DFT results

HSEsol run on TaSe2, free-standing 2D crystal, two layers, parallel, Se over Ta finished: mean density of states in a window of roughly ±0.2 eV centred on EF = 0.473 states/eV per atom
r2SCAN run on Mo2FeCoIr4 in Pmmm, 2 + 2 superlattice finished: average distance between Co and its 12 nearest neighbours = 2.676 Å
PET-OMat-S (machine-learned potential) run on TaCuNiPd in P21/m, 1 + 1 superlattice finished: G_Hill = 64.74 GPa, Hill Young's modulus EH = 174.7 GPa, highest zone-center phonon frequency of the computed cell = 236.0 1/cm, isotropic Poisson ratio (VRH) = 0.349, vL (polycrystal) = 4.767 km/s, polycrystalline transverse sound velocity = 2.294 km/s
HSE06 run on YLuAg2Te4 in P-3m1, 2 + 2 superlattice finished: calculated energy gap = 1.21 eV
PET-MAD-S 1.6 (machine-learned potential) run on SrCuGe2 in Cmcm finished: G_Hill = 41.77 GPa, Hill Young's modulus EH = 103.8 GPa, highest zone-center phonon frequency of the computed cell = 244.9 1/cm, isotropic Poisson ratio (VRH) = 0.242, vL (polycrystal) = 4.536 km/s, polycrystalline transverse sound velocity = 2.646 km/s
MACE-MPA-0 (machine-learned potential) run on SrSe2Te in P-421m finished: volume per atom = 28.7 Å³ per atom
HSE06+D3(BJ) run on NbSeSH in R3m, 1 + 1 superlattice finished: electron band mass = 0.59 m_e
HSE06 run on 2H-CuAlO2 in P63/mmc finished: volume per atom = 10.0 Å³ per atom; vs measured: volume = 9.99 Å³/atom (diffraction)
HISS run on BSe, free-standing 2D crystal, two layers, turned 180°, Se over a hollow finished: conduction band minimum below the vacuum level = 2.63 eV
HSE03 run on cubic antiperovskite Ca3GeO in Pm-3m (remark: doubtful: differences from other cells or methods may come from unequal k-meshes, smearings or other settings) finished: calculated energy gap = 0.40 eV; vs measured: Ca3GeO (Imma): band gap = 0.8 eV (powder, diffuse reflectance)
TM run on NbMoCN in P-6m2, 4 + 4 superlattice finished: formation energy from the elements = -0.50 eV per atom
RPA@r²SCAN run on Cu3In in Pm-3m finished: formation energy from the elements = -0.02 eV per atom
PBEsol run on La2CuAuIn2Ga4 in Pmm2, 2 + 2 superlattice finished: mean density of states in a window of roughly ±0.4 eV centred on EF = 0.309 states/eV per atom
PBEsol+DMFT run on MnSnNi6 in P4/mmm, 2 + 2 superlattice finished: long-time d-shell moment in the paramagnet (maximum over sites) = 3.385 Bohr magnetons, largest instantaneous d-shell magnetic moment = 3.579 Bohr magnetons
HSE06 run on ordered KTa0.5Nb0.5O3 in R3m, 2 + 2 superlattice finished: calculated energy gap = 3.63 eV; vs measured: KTa0.5Nb0.5O3 (alloy): band gap = 3.6 eV
PBEsol run on Fe4Ni2AlGa in P-4m2, 2 + 2 superlattice finished: calculated energy gap = 0.00 eV